beta-sodium ferrite by RPBE → a 5.811 angstrom, lattice parameter b 7.181 angstrom, lattice constant c 5.539 angstrom [experimental value: a = 5.672, b = 7.136, c = 5.377 Å (diffraction, on the paper's own axes)]
Co2Si [Pnma] by BEEF-vdW → a 4.912 angstrom, lattice parameter b 3.731 angstrom, lattice constant c 7.045 angstrom [experimental value: a = 4.918, b = 3.738, c = 7.109 Å (diffraction, on the paper's own axes)]
orthorhombic PdGd [Cmcm, orthorhombic] by rev-vdW-DF2 → a 3.755 angstrom, lattice parameter b 10.659 angstrom, lattice constant c 4.531 angstrom [experimental value: a = 3.736, b = 10.55, c = 4.548 Å (diffraction, on the paper's own axes)]
cubic potassium niobate by DFT-HSE06 → a 3.981 angstrom [experimental value: a = 4.007 Å (cubic perovskite)]
alpha-beryllium hydride [Ibam, orthorhombic] by HSEsol → incompressibility 29 GPa
triclinic Nb2Tl4S11 [P-1, triclinic] by HSE06+D3 → theoretical direct band gap 1.85 eV
cubic V4AlS8 [F-43m, cubic] by r2SCANh → atomic volume 18.2 Å³ per atom
cubic Fe4PrP12 [Im-3, cubic] by OFR2 (remark: 4f moments left out) → net magnetization 0.00 Bohr magnetons per atom